Within r2SCAN, Zr₂CoGe (P2₁/m, No. 11) (-0.5% biaxial strain in the (010) plane) is found to have a mean atomic volume of 18 Å³ per atom.

Within PBEsol+D3, ordered Ga₀.₇₅Al₀.₂₅P₀.₅As₀.₅ (Fmm2, No. 42) (+1% biaxial strain in the (100) plane) is found to have a mean atomic volume of 22 Å³ per atom.

Cu₂PbS₂Te (Imm2, No. 44) (at 1.5 GPa) was studied in r2SCAN (remark: doubtful: it relaxed to a cell whose proportions differ from the given one's by over 8%), where its mean atomic volume equals 23 Å³ per atom.

KScTe₂ (R3̄m, No. 166) was studied in r2SCAN, where its mean atomic volume equals 33 Å³ per atom.

Within r2SCAN, TiNb (Pmm2, No. 25) is found to have a mean atomic volume of 18 Å³ per atom.

Within HSE06, LiMgPtAs (F4̄3m, No. 216) is found to have a mean atomic volume of 15 Å³ per atom.

When CO2 (Pa-3) at ambient pressure is measured, the volume is 14.82 Å³/atom (150 K, diffraction). Within PET-OMAD-S+D3(BJ) (machine-learned potential), carbon dioxide (Pa3̄, No. 205) (at 1 GPa) is found to have a mean atomic volume of 13 Å³ per atom.

Measurements on C10H12Br2CuN4O2 (P-1) at ambient pressure find a volume of 10.84 Å³/atom (123 K, diffraction). C₁₀H₁₂Br₂CuN₄O₂ (P1̄, No. 2) (at 4 GPa) was studied in rVV10, where its mean atomic volume equals 9 Å³ per atom.

Measurements on Nb2Se3 (P21/m) find a volume of 20.02 Å³/atom (diffraction). Within r2SCAN, Nb₂Se₃ (P2₁/m, No. 11) is found to have a mean atomic volume of 21 Å³ per atom.

Cd4ZnSTeSe3 (C2) (+1.6% uniaxial strain along [010]) was studied in PBEsol, where its mean atomic volume equals 27 Å³ per atom.

Within MACE-MPA-0 (machine-learned potential), Sc₄TaCd₅ (P4/mmm, No. 123) is found to have a mean atomic volume of 22 Å³ per atom.

Li2RhO3 (Immm) was studied in r2SCAN, where its mean atomic volume equals 9 Å³ per atom.

LiTiPb₂O₆ (R3, No. 146) (-1.5% uniaxial strain along [1-100]) was studied in r2SCAN, where its mean atomic volume equals 13 Å³ per atom.

Sr2SnIrO6 (C2/m) was studied in PBEsol, where its mean atomic volume equals 13 Å³ per atom.

Within PBEsol, Fe₂GaC (P6₃/mmc, No. 194) (remark: not the ground state) is found to have a mean atomic volume of 10 Å³ per atom.

Experimentally, unstrained PtAl2 (Fm-3m) has a volume of 17.20 Å³/atom (diffraction). Within MACE-MPA-0 (machine-learned potential), fluorite-type PtAl2 (Fm-3m) (-1% uniaxial strain along [111]) is found to have a mean atomic volume of 17 Å³ per atom.

Measurements on unstrained Ca3SnO (Pm-3m) find a volume of 22.59 Å³/atom (diffraction). antiperovskite Ca3SnO (Pm-3m) (+0.75% biaxial strain in the (110) plane) was studied in OFR2, where its mean atomic volume equals 22 Å³ per atom.

LaPdAl (P6̄m2, No. 187) was studied in PBEsol, where its mean atomic volume equals 23 Å³ per atom.

When unstrained C9H5N (P-1) is measured, the volume is 11.28 Å³/atom (120 K, diffraction). Within r2SCAN+rVV10, C₉H₅N (P1̄, No. 2) (+1.5% biaxial strain in the (001) plane) is found to have a mean atomic volume of 11 Å³ per atom.

Within rVV10, C₄H₁₂Si (Pnma, No. 62) (at 4 GPa) is found to have a mean atomic volume of 7 Å³ per atom.

Within PBEsol, BaAgAlF₆ (P312, No. 149) (at 6 GPa) is found to have a mean atomic volume of 15 Å³ per atom.

TiIrNi₂Ge₂ (P4mm, No. 99) was studied in PET-OMat-S (machine-learned potential), where its mean atomic volume equals 14 Å³ per atom.

Experiment gives AgGaTe2 (I-42d) a volume of 29.51 Å³/atom (diffraction). AgGaTe2 (I4/mcm) was studied in PBEsol, where its mean atomic volume equals 25 Å³ per atom.

In2Al2PAs3 (Cmmm) (at 2 GPa) was studied in PBEsol, where its mean atomic volume equals 20 Å³ per atom.